When InN (F-43m) is measured, the highest zone-centre phonon is 457 cm⁻¹ (film, Raman scattering). At the r²SCAN level, wurtzite InN (remark: without LO-TO splitting) shows a highest zone-center phonon frequency of 571 cm-1.
At the DFT-LDA level, RbCdBr3 (space group Pm-3m) (remark: without LO-TO splitting) shows a highest zone-center phonon frequency of 176 cm-1.
According to LAK, a 2D sheet of Mo1 Se2 (remark: without LO-TO splitting) has a highest zone-center phonon frequency of 350 cm-1.
According to BLYP, Ge1 Si3 Ta2 (space group Amm2, No. 38) (remark: without LO-TO splitting) has a highest zone-center phonon frequency of 298 cm-1.
In experiments on Si0.5Ge0.5 (diamond-type random alloy, Fd-3m), the highest zone-centre phonon is 490 cm⁻¹ (film, 300 K, Raman scattering). At the PW91 level, wurtzite SiGe (space group P63mc) (-1% uniaxial strain along [1-100]) (remark: without LO-TO splitting) shows a highest zone-center phonon frequency of 401 cm-1.
According to r²SCAN, Al1 Ga1 N2 (space group P3m1, No. 156) (remark: without LO-TO splitting) has a highest zone-center phonon frequency of 723 cm-1.
At the GGA-PBE level, Cd3 Mg1 Se4 (space group Amm2, No. 38) (on the lattice of MgCd3S4) (remark: without LO-TO splitting) shows a highest zone-center phonon frequency of 333 cm-1.
According to optB88-vdW, a 2D sheet of In1 S1 (remark: without LO-TO splitting) has a highest zone-center phonon frequency of 279 cm-1.